{"formula": "MgNb2O6", "sg": "P21212", "lab value": "MgNb2O6 (Pbcn): optical gap 4.2 eV (single crystal, 15 K, optical absorption edge)", "xc": "DFT (PBEsol)", "calculated smallest direct gap [eV]": 2.989}
{"formula": "Pb2FeNbO6", "sg": "No. 123", "lab value": "PbFe0.5Nb0.5O3 (alloy, rhombohedral perovskite, R3): ordered moment 0.8 μB (polycrystal, for Fe, 77 K, neutron diffraction)", "xc": "DFT-LDA", "density of states within about 0.2 eV of the Fermi level [states/eV per atom]": 0.327, "spin polarisation near the Fermi level [%]": -48.40, "largest spin moment on one atom [μB]": 2.801}
{"formula": "ZrWC2", "sg": "Pmm2", "xc": "DFT (PBE)", "remark": "without LO-TO splitting", "highest zone-center phonon [cm-1]": 618}
{"formula": "Sn3Si", "sg": "P3m1", "xc": "LAK", "remark": "doubtful: it includes the strain energy of another functional's geometry", "formation energy [eV/atom]": 0.19}
{"formula": "GeSiN2O", "sg": "No. 8", "case": "-1.5% equibiaxial strain in (100)", "xc": "r2SCAN meta-GGA", "calculated smallest direct gap [eV]": 4.803}
{"formula": "Sn2SSe3", "sg": "P3m1", "case": "on the lattice of Mo2SSe3", "xc": "DFT (PBE)", "density of states within about 0.2 eV of the Fermi level [states/eV per atom]": 0.502}
{"formula": "In2ScBN4", "sg": "No. 8", "xc": "MACE-MPA-0 (machine-learned potential)", "formation energy [eV/atom]": -0.34}
{"formula": "Sb3GaSe4Te2", "case": "atomically thin sheet", "xc": "WC", "remark": "doubtful", "ionization potential [eV]": 5.14}
{"formula": "AgCu7O4", "sg": "No. 10", "xc": "r2SCAN meta-GGA", "remark": "doubtful", "lattice constant c [Å]": 6.445, "β of the conventional cell [°]": 97.74}
{"formula": "TlReS4", "sg": "No. 141", "case": "pressurized to 2 GPa", "xc": "revTPSS", "hole mass (harmonic mean over directions) [m_e]": 0.554}
{"formula": "Na2MgC2O6", "sg": "R-3", "xc": "HSE06 hybrid DFT", "calculated band gap [eV]": 6.50}
{"formula": "Ti4CN", "sg": "No. 119", "case": "+0.5% equibiaxial strain in (001)", "xc": "DFT (PBEsol)", "volume [Å³/atom]": 12.8}